Simulation summary

compound	space group	case	functional	remark	result	experimental value
AlGaLa2O6	P4/mmm	-	PBE	-	formation energy from the elements -2.96 eV/atom	-
GeSi3O8	C2/m	-	r2SCAN+D3(BJ)	-	formation energy from the elements -2.66 eV/atom	-
GaInSc2O6	Cm	-	PBEsol	-	formation energy from the elements -2.63 eV/atom	-
hafnium(IV) silicate (HfSiO4)	P-6m2	+1% biaxial strain parallel to (10-10)	r2SCAN	-	lattice parameter c 9.505 Å; density 3.245 g/cm³; average nearest-neighbor distance 1.697 Å; minimum distance from O to its nearest neighbors 1.613 Å; maximum distance from O to its first-shell neighbors 1.947 Å; ε_⊥ (normal to the (10-10) plane) -1.306 %	unstrained HfSiO4 (hafnon, zircon type, I41/amd): density = 7 g/cm³
ZrTiN2I2	Pmm2	-	PBE+D3(BJ)	-	computed band gap E_g 0.42 eV	-
GeSi4C	P3m1	-1% biaxial strain parallel to (0001)	MACE-MPA-0 (machine-learned potential)	-	E(ε) − E(0) 1.381 meV atom⁻¹; mean in-plane normal stress in the tension-positive convention -1.252 GPa	-
O1-nickel(IV) oxide	-	-	LDA	-	lowest q = 0 optical phonon frequency ν_opt (minus sign if imaginary) 513.1 cm-1	-
SnMg2SiO6	R3	+3% biaxial strain parallel to (0001)	PBE	-	effective mass of electrons 0.34 mₑ	-
Ge3Si3N8	Pm	+1% uniaxial strain along [100]	PBE	-	maximum distance from Si to its first-shell neighbors 1.796 Å; average lateral strain -0.274 %	-
NbP	I41md	-1% biaxial strain in the (001) plane	MACE-MPA-0 (machine-learned potential)	without LO-TO splitting	ω_max(Γ) 288 cm-1	unstrained NbP (non-centrosymmetric body-centred tetragonal (NbAs type), I41md): highest zone-centre phonon = 389.2 cm⁻¹ (single crystal, 300 K, polarized micro-Raman)
Co2RuSi6	P-3m1	-	rev-vdW-DF2	-	density of states within about 0.2 eV of the Fermi energy 0.369 states/eV per atom	-
Hf2LaKO6	Amm2	-	SCAN	-	effective mass of electrons 0.62 mₑ	-
ZrHfPb2O6	P4/mmm	8 GPa	PBE	-	ΔV/V_0 -4.399 %	-
GaMn3	Pm	-	PBE	-	magnetic moment per atom 0.00 μB/atom	GaMn3 (tetragonal D0_22, I4/mmm): saturation moment per atom = 0.25 μB (approximate value)
SnSiC2	P-4m2	-	r2SCAN+SOC	-	computed band gap E_g 1.34 eV	-
In4CuAg	I422	-3% biaxial strain parallel to (110)	revPBE	-	density of states within about 0.2 eV of the Fermi energy 0.344 states/eV per atom	-